Computed values

| Crystal | Symmetry | System | observed | Theory | Computed widest band gap in the vicinity of the Fermi level [eV] | Computed energy gap between occupied and unoccupied states [eV] |
|---|---|---|---|---|---|---|
| monoclinic ordered GeS0.25Se0.75 | Pc | v_Ge^{0} (site 4 of 4), 32-atom cell | GeS0.25Se0.75 (alloy, Pnma): band gap 1.27 eV (nanostructure, diffuse reflectance) | HSE06 hybrid DFT | 0.873 | 0.593 |